Computed values

1. Ba₂CaMoO₆ (110) surface in Fm3̄m, 12.0 Å film: r2SCAN (remark: doubtful: it includes the strain energy of another functional's geometry) surface energy 0.99 J m-2
2. modified-fluorite RuO₂: PBEsol volume 9.3 Å^3/atom; vs experiment: RuO2 (P42/mnm): volume 10.46 Å³/atom (diffraction)
3. NaAu₂ in Fd3̄m, substitutional Pt impurity at the Au site, 6.25% Pt: LDA (remark: doubtful) density of states N(E) averaged over approximately EF ± 0.4 eV 0.270 states/eV per atom
4. SnGe₂STe₂ in Cm: PET-MAD-S 1.6 (machine-learned potential) Hill shear modulus 17.97 GPa, Hill-averaged Young's modulus 43.91 GPa
5. Ge7C in Cm, (010) surface, 5.7 Å film: PBE+D3 density of states N(E) averaged over approximately EF ± 0.2 eV 0.292 states/eV per atom
6. thortveitite (Sc₂Si₂O₇), substitutional Mg impurity at the Sc site, 16.7% Mg: LDA net magnetic moment of the simulation cell (spin only) 0.999 μB, largest atomic spin magnetic moment 0.150 μB
7. WMoSe₃S, 2D sheet: PBE (remark: doubtful) E_vac − E_CBM 3.64 eV
8. Ca₄Sb₂Se (112̄0) surface in P6̄m2, 12.4 Å film: HSE06 ionization energy 3.88 eV
9. AuAlTe₂ in R3m: revPBE density of states N(E) averaged over approximately EF ± 0.4 eV 0.219 states/eV per atom
10. InGaAlAs3 in Imm2, (100) surface, 8.2 Å film: PBEsol+D3 (remark: doubtful: it includes the strain energy of another functional's geometry) surface energy 0.82 J m-2
11. WMoS₃Te in Pmn2₁, 2D sheet, 1 layer: MACE-MPA-0+D3(BJ) (machine-learned potential) formation enthalpy -0.63 eV atom⁻¹
12. HfMoCN (112̄0) surface in P3m1, 5.9 Å film: r2SCAN WF 3.97 eV
13. InGa₃Se₃S in P3m1: PBEsol+D3 theoretical largest gap near EF 0.660 eV, theoretical HOMO-LUMO gap 0.660 eV
14. Cd₄SSeTe₂ in R3m, substitutional Ag impurity at the Cd site (next to 3 Se and 1 Te), 1 in 16: LDA (remark: doubtful: it includes the strain energy of another functional's geometry) substitutional energy 1.36 eV
15. In₅B₂AlP₈ in Pm: PET-OMAD-S (machine-learned potential) Hill shear modulus 37.97 GPa, Hill-averaged Young's modulus 97.92 GPa, highest phonon frequency at q = 0 for the cell used in the calculation 647.6 cm^-1
16. MoNiSi in F-43m, Ga substituting for Si, 25% Ga: r2SCAN density of states N(E) averaged over approximately EF ± 0.4 eV 0.641 states/eV per atom, spin polarization P close to the Fermi level 55.81 %, net magnetic moment of the simulation cell (spin only) 6.793 μB, largest atomic spin magnetic moment 1.377 μB
17. Nb5C2N3 in Cm, Hf substituting for Nb (site 3 of 5), 1 in 15: r2SCAN density of states N(E) averaged over approximately EF ± 0.4 eV 0.460 states/eV per atom
18. BN, film with its surfaces parallel to the (110) planes, about 9 Å thick: HSE06@PBE ionization energy 7.58 eV
19. Co₂Ir₇Ag₂Cu in Pm: PBE (remark: doubtful: it includes the strain energy of another functional's geometry) energy of mixing ΔE_mix (reference states: Co₉Ag₂Cu and Ir₉Ag₂Cu, both in space group Pm) -17.54 meV/atom
20. Rb₂SiF₆ (110) surface in Fm3̄m, 9.1 Å film: PBE surface energy 0.17 J m-2
21. Co₃CuAg₂Sn₂ in Pmm2: PET-OMat-S (machine-learned potential) volume 15.3 Å^3/atom
22. CuAgBr₂ (112̄0) surface in R3m, 8.1 Å film: PBEsol mean NN distance 2.453 Å, film thickness t from the outermost nuclear positions 6.517 Å, separation of the closest pair of atoms 2.305 Å
23. GeSi₂N₄ (010) surface in P2₁/m, 5.9 Å film: HSE06 theoretical direct gap Eg,dir 2.837 eV
24. Pb₃GeSn₂ (010) surface in Imm2, 20.9 Å film: PBEsol+D3(BJ) WF 4.16 eV
25. ordered Hf₀.₅Zr₀.₅O₂ in Pmn2₁, substitutional Sc impurity at the Zr site, 1 in 4: r2SCAN (remark: doubtful) net magnetic moment of the simulation cell (spin only) 0.430 μB, largest atomic spin magnetic moment 0.048 μB
26. Nb2CN in P3m1, (11-20) surface, 8.1 Å film: PBEsol mean NN distance 1.997 Å, film thickness t from the outermost nuclear positions 6.632 Å, separation of the closest pair of atoms 1.948 Å
27. Ta2NbAsC2 in Pm: LDA density of states N(E) averaged over approximately EF ± 0.4 eV 0.545 states/eV per atom
28. Ca₂CuO₃ (010) surface in Immm, 5.7 Å film: PBEsol density of states N(E) averaged over approximately EF ± 0.2 eV 0.337 states/eV per atom
29. TiMoSi₂ in Pmn2₁: SevenNet-l3i5 (machine-learned potential) volume 14.6 Å^3/atom
30. stishovite (SiO2) in P42/mnm, (100) surface, 10.5 Å film: HSEsol theoretical energy band gap 6.48 eV; vs experiment: bulk SiO2 (P42/mnm): optical gap 8.75 eV (single crystal, 290 K, optical absorption threshold)
31. Pt in Fm-3m, (110) surface, 6.9 Å film: PBEsol density of states N(E) averaged over approximately EF ± 0.2 eV 1.862 states/eV per atom
32. Cu₂CaO₂ in I4₁/amd, substitutional N impurity at the O site, 25% N: PBEsol net magnetic moment of the simulation cell (spin only) 0.989 μB, largest atomic spin magnetic moment 0.274 μB